First-principles data

| Crystal | Space group | Case | Theory | Remark | Result | experiment |
|---|---|---|---|---|---|---|
| Mg₂AgInS₄ | I4̄2m | - | r²SCAN | without LO-TO splitting | highest phonon wavenumber at q = 0 (without LO–TO splitting) 344 cm-1 | - |
| Ti4C3O | Cmmm | - | r²SCAN | - | lattice constant a 6.122 Å; b-axis lattice constant 8.617 Å; c lattice constant 3.038 Å; theoretical density 5.045 g/cm³; mean nearest-neighbour (NN) spacing 2.133 Å | - |
| GaAl₄PAs₄ | Imm2 | - | PET-MAD-S 1.6 (machine-learned potential) | - | wavenumber of the lowest-lying optical phonon at the Brillouin zone centre (negative if imaginary) 76.17 cm-1 | - |
| SrSi₂ | R3̄m | - | PET-OMat-S (machine-learned potential) | - | wavenumber of the lowest-lying optical phonon at the Brillouin zone centre (negative if imaginary) 91.12 cm-1 | - |
| NaGaAs | C2/m | -2% biaxial strain in the (001) plane | B3LYP | without LO-TO splitting | highest phonon wavenumber at q = 0 (without LO–TO splitting) 268 cm-1 | - |
| AgMnCdAlO₄ | I4̄ | - | HSE | doubtful | calculated energy band gap 1.2 eV | - |
| WPt₂Cu | P4/mmm | +0.75% biaxial strain in the (100) plane | TM | - | volume per atom 14 Å³/atom | - |
| Mg₄ZnSe₅ | R3m | +1.5% uniaxial strain along [1-100] | SevenNet-l3i5 (machine-learned potential) | - | strain energy per atom 0.957 meV atom⁻¹; axial stress under uniaxial loading (tensile positive) 0.794 GPa | - |
| TiSnO4 | Cmmm | - | GGA-PBEsol | - | volume per atom 11 Å³/atom | - |
| hexagonal LiO | - | -0.8% biaxial strain in the (10-10) plane | GGA-PBEsol | - | calculated minimum direct energy gap 2.181 eV | unstrained LiO (P63/mmc): optical gap 3.0 eV (powder, 295 K, UV/Vis diffuse reflectance) |
| LaNiAl4Ge2 | R-3m | - | r2SCAN+rVV10 | - | volume per atom 19 Å³/atom | - |
| GaPbO₃ | P3̄1m | - | GGA-PBEsol | - | formation energy from the elements -1.3 eV per atom | - |
| ZrSSe | P3m1 | +3% biaxial strain in the (0001) plane, other dimensions held | r2SCAN+D3(BJ) | - | mean nearest-neighbour (NN) spacing 2.630 Å; smallest first-neighbour distance of zirconium 2.586 Å; longest Zr–X distance (X = first-shell neighbor) 2.719 Å | - |
| La₄O | Pm3̄m | - | vdW-DF3-opt2 | - | bulk modulus B0 52 GPa | - |
| TaTi₃S₄Se₄ | P3m1 | - | rVV10 | - | density of states within about 0.4 eV of the Fermi energy 0.603 states/eV per atom; isotropic shear modulus μ (Hill approximation) 15.92 GPa; E_VRH 42.82 GPa; elastic constant C11 137.3 GPa; elastic constant C12 48.27 GPa; elastic constant C13 16.67 GPa | - |
| Ga₃AlN₂P₂ | P3m1 | - | GGA-PBEsol | - | isotropic shear modulus μ (Hill approximation) 59.30 GPa; E_VRH 151.8 GPa; elastic constant C11 191.6 GPa; elastic constant C12 80.03 GPa; elastic constant C13 61.18 GPa; elastic constant C33 251.8 GPa | - |